A neutral H vacancy defect in CaH2O2 [P-3m1] (70-atom supercell) was studied in DD-r2SCANH (remark: doubtful), where its calculated largest gap near EF equals 6.388 eV.
Within rVV10, PtS2O8 [C2/m] is found to have a calculated largest gap near EF of 1.656 eV and a calculated energy gap between occupied and unoccupied states of 1.656 eV.
Within DFT-HSE06, a neutral As vacancy defect in CsAsH [C2/m] (54-atom supercell) is found to have a calculated largest gap near EF of 1.410 eV and a calculated energy gap between occupied and unoccupied states of 0.000 eV.
Hg-site Mn in stannite HgCu2SiTe4 (substituted fraction x = 1/4) was studied in r2SCANh, where its calculated largest gap near EF equals 0.776 eV, its calculated energy gap between occupied and unoccupied states equals 0.776 eV, its M_tot per cell equals 5 μ_B and its maximum spin magnetic moment on a single atom equals 4.604 μ_B.
Within DFT-HSE06, Al-site In in Al2MgO4 spinel (substituted fraction x = 1/16) is found to have a calculated largest gap near EF of 6.490 eV and a calculated energy gap between occupied and unoccupied states of 6.490 eV.
Sb-site Hg (site 3 of 4) in Ge2Sb4SeTe7 [Pm] (substituted fraction x = 1/8) was studied in DFT-HSE06, where its calculated largest gap near EF equals 0.420 eV and its calculated energy gap between occupied and unoccupied states equals 0.000 eV.
HgCd5Te6 [R3] was studied in r2SCAN+rVV10, where its calculated largest gap near EF equals 0.833 eV and its calculated energy gap between occupied and unoccupied states equals 0.833 eV.
Al6P3As2Sb [Cm] was studied in DFT-HSE06, where its calculated largest gap near EF equals 1.454 eV and its calculated energy gap between occupied and unoccupied states equals 1.454 eV.
Al substituting for Pb in PbHfO3 [R3c] (1 in 6) was studied in RS-DDH, where its calculated largest gap near EF equals 2.284 eV, its calculated energy gap between occupied and unoccupied states equals 1.408 eV, its M_tot per cell equals 1 μ_B and its maximum spin magnetic moment on a single atom equals 0.245 μ_B. As measured, undoped PbHfO3 (perovskite, Pbam) has a band gap of 3.4 eV (optical measurement).
Se substituting for Te in Li2MnTeO6 [R3] (1 in 4) was studied in DFT-HSE06, where its calculated largest gap near EF equals 2.512 eV, its calculated energy gap between occupied and unoccupied states equals 2.512 eV, its M_tot per cell equals 12 μ_B and its maximum spin magnetic moment on a single atom equals 2.743 μ_B.
Within DSH, a neutral As-on-Ga antisite (site 2 of 2) in GaBAs2 [Fmm2] (32-atom supercell) is found to have a calculated largest gap near EF of 0.817 eV and a calculated energy gap between occupied and unoccupied states of 0.817 eV.
Within WC, Si-site C (site 2 of 3) in TiSi3O8 [P3] (substituted fraction x = 1/9) is found to have a calculated largest gap near EF of 4.057 eV and a calculated energy gap between occupied and unoccupied states of 4.057 eV.
A neutral H interstitial defect in CdKSbCl6 [P312] (27-atom supercell) was studied in N12-SX, where its calculated largest gap near EF equals 2.030 eV, its calculated energy gap between occupied and unoccupied states equals 2.030 eV, its M_tot per cell equals 1 μ_B and its maximum spin magnetic moment on a single atom equals 0.623 μ_B.
MgPb4S5 [C2/m] was studied in DFT-HSE06, where its calculated largest gap near EF equals 0.781 eV and its calculated energy gap between occupied and unoccupied states equals 0.781 eV.
O-site P in rh-In2O3 (substituted fraction x = 1/18) was studied in DD-r2SCANH, where its calculated largest gap near EF equals 1.530 eV, its calculated energy gap between occupied and unoccupied states equals 1.530 eV, its M_tot per cell equals 1 μ_B and its maximum spin magnetic moment on a single atom equals 0.550 μ_B. When undoped In2O3 (corundum type, R-3c) is measured, the band gap is 3.0 eV (approximate).
Ti-site Hf in TiCu2Rb2S4 [P42/mcm] (substituted fraction x = 1/4) was studied in evGW@r2SCAN, where its calculated largest gap near EF equals 3.458 eV and its calculated energy gap between occupied and unoccupied states equals 3.458 eV. In experiments on undoped TiCu2Rb2S4 (P42/mcm), the optical gap is 2.19 eV (at an unstated temperature, from optical measurements).
Within r2SCANh, Rb substituting for Cs in Cs2PdCl4 [P4/mmm] (8.33% Rb) is found to have a calculated largest gap near EF of 2.987 eV and a calculated energy gap between occupied and unoccupied states of 2.987 eV.
Mo3WSe5Te3 [Pm] was studied in vdW-DF3-opt1, where its calculated largest gap near EF equals 0.725 eV and its calculated energy gap between occupied and unoccupied states equals 0.725 eV.
N-site P (3-fold site) in Th3N4 [R-3m] (doped with 25% phosphorus) was studied in r2SCAN+D3(BJ)-ATM+SOC, where its calculated largest gap near EF equals 1.492 eV and its calculated energy gap between occupied and unoccupied states equals 1.492 eV. Experiment gives undoped Th3N4 (R-3m) a band gap of 1.7 eV.
Cd5PbS3Se3 [Cm] was studied in r2SCAN0, where its calculated largest gap near EF equals 2.600 eV and its calculated energy gap between occupied and unoccupied states equals 2.600 eV.
S substituting for Se (site 2 of 3) in WMoSe3Te [Pmm2] (1 in 12) was studied in evGW0@r2SCAN, where its calculated largest gap near EF equals 1.138 eV and its calculated energy gap between occupied and unoccupied states equals 1.138 eV.
Within DD-RSH-CAM, GeBi4STe6 [P-3m1] is found to have a calculated largest gap near EF of 0.616 eV and a calculated energy gap between occupied and unoccupied states of 0.616 eV.
A neutral Ga vacancy defect in Al2GaInN4 [I-42m] (32-atom supercell) was studied in DFT-PBEsol, where its calculated largest gap near EF equals 0.939 eV and its calculated energy gap between occupied and unoccupied states equals 0.200 eV.
Within DD-RSH-CAM, O-site F (site 1 of 3) in Ta2SrK2O7 [I4/mmm] (substituted fraction x = 1/14) (remark: doubtful: the result may have an error that comes from the set-up or the analysis) is found to have a calculated largest gap near EF of 4.049 eV. In the lab, Ta2SrK2O7 (I4/mmm) shows an optical gap of 3.8 eV (roughly, at an unstated temperature, by diffuse reflectance, on a powder).
Within DFT-HSE06, In3ZnAsSe4 [P1] is found to have a calculated largest gap near EF of 1.661 eV and a calculated energy gap between occupied and unoccupied states of 1.661 eV.
Within BLYP, Mg-site Na in wurtzite-derived Mg2PN3 (substituted fraction x = 1/16) is found to have a calculated largest gap near EF of 3.878 eV and a calculated energy gap between occupied and unoccupied states of 0.000 eV. Experiment gives undoped Mg2PN3 (Cmc21) a band gap of 5.3 eV (powder, N K-edge X-ray emission and absorption spectroscopy).
Within DFT-HSE06, Ag-site Cd in Ag3AsO4 [R3c] (substituted fraction x = 1/12) is found to have a calculated largest gap near EF of 0.902 eV and a calculated energy gap between occupied and unoccupied states of 0.000 eV. Experiment gives undoped Ag3AsO4 (P-43n) a band gap of 1.6 eV (powder).
Within DFT-HSE06, a neutral Ga vacancy defect in GaTlF6 [R-3] (32-atom supercell) is found to have a calculated largest gap near EF of 3.352 eV, a calculated energy gap between occupied and unoccupied states of 3.352 eV, a M_tot per cell of 3 μ_B and a maximum spin magnetic moment on a single atom of 0.507 μ_B.
Within DFT-HSE06, Ga3In3B2As8 [Pm] is found to have a calculated largest gap near EF of 0.457 eV and a calculated energy gap between occupied and unoccupied states of 0.457 eV.
Ge substituting for Sn in BeAg2SnS4 [I-4] (1 in 4) was studied in DD-RSH-CAM, where its calculated largest gap near EF equals 2.590 eV and its calculated energy gap between occupied and unoccupied states equals 2.590 eV.
Within DFT-HSE06, Se-site P (5-fold site) in BaSe3 [Cmcm] (substituted fraction x = 1/24) is found to have a calculated largest gap near EF of 1.014 eV, a calculated energy gap between occupied and unoccupied states of 1.014 eV, a M_tot per cell of 1 μ_B and a maximum spin magnetic moment on a single atom of 0.290 μ_B. Experimentally, undoped BaSe3 (P-421m) has a band gap of 1.6 eV (powder, optical absorption edge).
Within HLE16, a neutral Sr vacancy defect in Ta2SrO6 [P4/mmm] (36-atom supercell) is found to have a calculated largest gap near EF of 2.374 eV and a calculated energy gap between occupied and unoccupied states of 0.000 eV. Experiment gives undoped Ta2SrO6 (Pnma) a band gap of 4.4 eV (powder, diffuse-reflection absorption spectroscopy).